Calculated properties

[MACE-MPA-0 (machine-learned potential)] B33 NiTi, (001) in-plane biaxial strain of -1%: volume per atom = 13.7 Å^3/atom; vs measured: unstrained NiTi (P21/m): volume = 13.68 Å³/atom (diffraction)
[PBEsol] InGaBAs3 (Imm2): volume per atom = 21.0 Å^3/atom
[r2SCAN] alpha-AlF3 (R-3c): bulk modulus B = 47 GPa; vs measured: bulk modulus = 53.06 GPa (powder, 295 K, diamond-anvil X-ray diffraction)
[LDA] BaPbGe2O6 (Fm-3m) (remark: without LO-TO splitting): highest optical phonon frequency at Γ = 742 cm^-1
[HSE06] Ta2Nb4CN2 (C2) (remark: doubtful: it includes the strain energy of another functional's geometry): E_form = -0.96 eV per atom
[PBEsol] B2PSb (R3m), (11-20) in-plane biaxial strain of +4.5%: theoretical bandgap energy = 0.00 eV
[optB88-vdW] W2SiGe (P2/m), in the unit cell of Ti2SiGe: density of states within about 0.2 eV of the Fermi energy = 0.819 states/eV per atom, average Fermi velocity = 4.481 10⁵ m/s
[r2SCAN+SOC] CuPt4 (I4/m), +1.6% biaxial strain in the (001) plane: volume per atom = 14.7 Å^3/atom
[HSE12s] Ge2BiSbSe6 (R3) (remark: doubtful: it includes the strain energy of another functional's geometry): mixing enthalpy with respect to R-3 GeBiSe3 and R-3 GeSbSe3 = 0.136 meV atom⁻¹
[PBEsol] ZrO2 (Pbca), in the unit cell of SnO2: frequency of the lowest Γ-point optical mode (negative values denote imaginary frequencies) = 88.49 cm^-1, relative permittivity ε_r (electronic contribution, averaged over directions) = 4.847, direction-averaged n(0) = 2.202; vs measured: unstrained ZrO2 (phase not stated): refractive index = 2.2 (average index); unstrained ZrO2 (tetragonal, P42/nmc): electronic permittivity = 4.9 (average over directions)
[PBEsol] In5As4Sb (R3m), uniaxially strained by +1.5% along [11-20]: volume per atom = 29.6 Å^3/atom
[optPBE-vdW] NbWRu6Si4 (I4/mmm), external pressure of 2 GPa: density of states within about 0.4 eV of the Fermi energy = 0.526 states/eV per atom
[HSE06] Y2BiO2 (I4/mmm), +2.4% biaxial strain in the (100) plane: volume per atom = 20.7 Å^3/atom
[HSE06] MgPt2Si (I4/mmm): frequency of the lowest Γ-point optical mode (negative values denote imaginary frequencies) = -62.62 cm^-1
[r2SCAN] YNiB2 (Amm2): density of states within about 0.2 eV of the Fermi energy = 0.568 states/eV per atom, average Fermi velocity = 2.843 10⁵ m/s
[r2SCAN] Hf2IrAg (P4/mmm): theoretical bandgap energy = 0.00 eV
[HSE06+D3] Li2ZrCl6 (R-3): volume per atom = 23.2 Å^3/atom
[r2SCAN] BaYZn (P4/mmm): theoretical bandgap energy = 0.00 eV
[HSE06] In3Sn2PbSb3 (R3): density of states within about 0.4 eV of the Fermi energy = 0.329 states/eV per atom, G_VRH = 18.06 GPa, Young's modulus E in the Hill approximation = 46.01 GPa, maximum phonon frequency at Γ (simulation cell) = 132.1 cm^-1, mixing enthalpy with respect to P3m1 InSnSb and P3m1 InPbSb = 3.825 meV atom⁻¹, isotropic Poisson ratio (VRH) = 0.274
[TM] Rb2GaAlO4 (I-4): harmonic average of the effective mass of holes over crystal directions = 2.433 m0
[r2SCAN+rVV10+SOC] LaPdSn2Si (I4mm): volume per atom = 22.7 Å^3/atom
[PET-OMAD-S+D3(BJ) (machine-learned potential)] In2Ga2AlAs5 (Imm2): Debye temperature from elastic constants = 276.2 K
[MACE-MPA-0 (machine-learned potential)] Pt4GaSn (P4/mmm) (remark: without LO-TO splitting): highest optical phonon frequency at Γ = 219 cm^-1
[WC] Si3C (Imm2), (001) in-plane biaxial strain of -3%: density of states within about 0.2 eV of the Fermi energy = 0.193 states/eV per atom
[r2SCAN+D3(BJ)] alpha-quartz GeO2 (P3121) (remark: without LO-TO splitting): highest optical phonon frequency at Γ = 943 cm^-1; vs measured: highest zone-centre phonon = 960 cm⁻¹ (Raman)
[r2SCAN] Hg3PbS3Te (Pmn21): electron effective mass m* = 0.31 m0
[PBEsol] Cs2TlCl3 (Immm), (001) in-plane biaxial strain of -0.75%: volume per atom = 37.3 Å^3/atom
[LDA] LaMg6Al2 (P4/mmm): theoretical bandgap energy = 0.00 eV
[r2SCAN+rVV10] VSnTaS6 (P3m1): volume per atom = 20.1 Å^3/atom
[MS0] CsAgS (P-6m2): electron effective mass m* = 0.14 m0
[PET-OMAD-S (machine-learned potential)] MgBeGe2P4 (I-4): volume per atom = 19.5 Å^3/atom
[MACE-MPA-0 (machine-learned potential)] Sn5GeSi3C3 (Cm): E_form = 0.56 eV per atom